| crystal | symmetry | system | theory | remark | result | experimental value |
|---|---|---|---|---|---|---|
| PtNiTe2 | R3m, #160 | (0001) plane strained biaxially by +1.5% | optB88-vdW | - | density of states within about 0.2 eV of the Fermi energy 0.559 states/eV per atom; average electron speed at the Fermi level 6.309 10⁵ m/s; strain energy 4.401 meV/atom; mean in-plane stress σ_∥ (positive = tensile) 2.170 GPa | - |
| AsNbS4 | - | sheet | DFT (PBEsol) | - | density of states within about 0.2 eV of the Fermi energy 0.151 states/eV per atom | - |
| Ti2SiPb | P-6m2 | - | DFT (PBE) | - | density of states within about 0.2 eV of the Fermi energy 0.592 states/eV per atom | - |
| cubic double perovskite BaBiO3 | - | - | DFT (PBEsol) | - | density of states within about 0.2 eV of the Fermi energy 0.093 states/eV per atom; energy relative to the C2/m phase 24.81 meV/atom | - |
| L12 TiPt3 | Pm-3m | - | r2SCAN meta-GGA | - | density of states within about 0.2 eV of the Fermi energy 0.350 states/eV per atom; average electron speed at the Fermi level 2.850 10⁵ m/s | - |
| CuGe3Te4 | Cmmm, #65 | pressure: 8 GPa | DFT (PBE) | - | density of states within about 0.2 eV of the Fermi energy 0.352 states/eV per atom | - |
| MgTiInC | P-6m2, #187 | in the MgZrInC lattice | r2SCAN meta-GGA | - | density of states within about 0.2 eV of the Fermi energy 0.338 states/eV per atom | - |
| MnFePtCo5 | Pmmm, #47 | -3.6% strain applied along the [001] axis | r2SCAN meta-GGA | - | density of states within about 0.2 eV of the Fermi energy 0.598 states/eV per atom; spin polarization near the Fermi level -50.17 %; largest single-site spin moment (m_max) 3.327 μB | - |
| NiAs-type PtBi | P6_3/mmc, #194 | - | DFT (PBEsol) | - | density of states within about 0.2 eV of the Fermi energy 0.458 states/eV per atom; average electron speed at the Fermi level 9.123 10⁵ m/s | - |
| Fe3Co2Ni | P4/mmm, #123 | - | AM05 | - | density of states within about 0.2 eV of the Fermi energy 1.073 states/eV per atom; spin polarization near the Fermi level -75.16 %; largest single-site spin moment (m_max) 2.686 μB | - |
| SnSTe | - | 2D form | DFT-LDA | doubtful | density of states within about 0.2 eV of the Fermi energy 0.267 states/eV per atom | - |
| ordered Na0.5Li0.5Au | P4/mmm, #123 | pressure: 2 GPa | PW91 | - | density of states within about 0.2 eV of the Fermi energy 0.270 states/eV per atom | - |
| RuCoPdNi | Pmmm, #47 | - | DFT (PBE) | - | density of states within about 0.2 eV of the Fermi energy 1.308 states/eV per atom; average electron speed at the Fermi level 2.563 10⁵ m/s; spin polarization near the Fermi level -17.36 %; largest single-site spin moment (m_max) 1.830 μB | - |
| Ta2Nb2WSi5 | R-3m, #166 | - | LAK | - | density of states within about 0.2 eV of the Fermi energy 0.552 states/eV per atom | - |
| WCrO6 | - | 2D form | DFT (PBEsol) | - | density of states within about 0.2 eV of the Fermi energy 0.135 states/eV per atom | - |
| SnPbGe2 | R3m | - | WC | - | density of states within about 0.2 eV of the Fermi energy 0.138 states/eV per atom | - |
| RuCo2MnNi4 | P-4m2, #115 | - | DFT (PBEsol) | - | density of states within about 0.2 eV of the Fermi energy 1.263 states/eV per atom; spin polarization near the Fermi level 4.33 %; largest single-site spin moment (m_max) 3.105 μB | - |
| CaPb2Bi2 | P-3m1 | - | DFT (PBEsol) | - | density of states within about 0.2 eV of the Fermi energy 0.440 states/eV per atom | - |
| TiAl | Pm-3m, #221 | in the ScAl lattice | r2SCAN meta-GGA | - | density of states within about 0.2 eV of the Fermi energy 1.193 states/eV per atom; average electron speed at the Fermi level 2.786 10⁵ m/s | - |
| CuGaS2 | R-3m, #166 | (0001) plane strained biaxially by +1.5% | DFT-LDA | - | density of states within about 0.2 eV of the Fermi energy 0.370 states/eV per atom; average electron speed at the Fermi level 4.273 10⁵ m/s; strain energy 3.986 meV/atom; mean in-plane stress σ_∥ (positive = tensile) 2.710 GPa | - |
| LaMnPS | P4/nmm | - | DFT (PBEsol) | - | density of states within about 0.2 eV of the Fermi energy 0.525 states/eV per atom; spin polarization near the Fermi level -2.10 %; largest single-site spin moment (m_max) 1.609 μB | - |
| Nb3Se4 | - | 2D form, in the Bi3Se4 lattice | rSCAN | - | density of states within about 0.2 eV of the Fermi energy 0.918 states/eV per atom | - |
| NbWS4 | P-6m2 | - | DFT (PBE) | - | density of states within about 0.2 eV of the Fermi energy 0.430 states/eV per atom | - |
| HfTi2N3 | I4/mmm, #139 | (001) plane strained biaxially by +1.5% | DFT (PBE) | - | density of states within about 0.2 eV of the Fermi energy 0.399 states/eV per atom; strain energy 8.788 meV/atom; mean in-plane stress σ_∥ (positive = tensile) 8.805 GPa | - |
| Fe2N | P-31m, #162 | - | optB88-vdW | - | density of states within about 0.2 eV of the Fermi energy 1.088 states/eV per atom; spin polarization near the Fermi level -51.08 %; largest single-site spin moment (m_max) 1.370 μB | Fe2N (Pbcn): ordered moment = 0.06 μB (for Fe, average moment per Fe) |
| HfZrVN3 | Imm2, #44 | - | TPSS | - | density of states within about 0.2 eV of the Fermi energy 0.364 states/eV per atom; spin polarization near the Fermi level 11.36 %; largest single-site spin moment (m_max) 1.417 μB | - |
| CsCl-type MgSc | - | - | DFT (PBEsol) | - | density of states within about 0.2 eV of the Fermi energy 1.224 states/eV per atom; average electron speed at the Fermi level 3.058 10⁵ m/s | - |
| C15 ZrZn2 | Fd-3m, #227 | - | DFT (PBEsol) | - | density of states within about 0.2 eV of the Fermi energy 1.266 states/eV per atom; Voigt–Reuss–Hill shear modulus 59.80 GPa; modulus of elasticity (Hill average) 153.6 GPa; elastic constant C11 198.0 GPa; elastic constant C12 79.04 GPa; elastic constant C44 60.00 GPa | - |
| TiSTe | P6_3mc, #186 | - | PBE+D3(BJ) | doubtful | density of states within about 0.2 eV of the Fermi energy 0.497 states/eV per atom | - |
| hexagonal TiB2 | - | (11-20) plane strained biaxially by -1% | revPBE | - | density of states within about 0.2 eV of the Fermi energy 0.121 states/eV per atom | - |
| MnFe6Pt | Cmmm | at 4.5 GPa | PW91 | - | density of states within about 0.2 eV of the Fermi energy 0.912 states/eV per atom; spin polarization near the Fermi level 17.16 %; largest single-site spin moment (m_max) 2.566 μB | - |
| TiSi2 | Fm-3m, #225 | - | DFT (PBE) | - | density of states within about 0.2 eV of the Fermi energy 1.055 states/eV per atom; average electron speed at the Fermi level 3.639 10⁵ m/s; spin polarization near the Fermi level 19.50 %; largest single-site spin moment (m_max) 0.265 μB | - |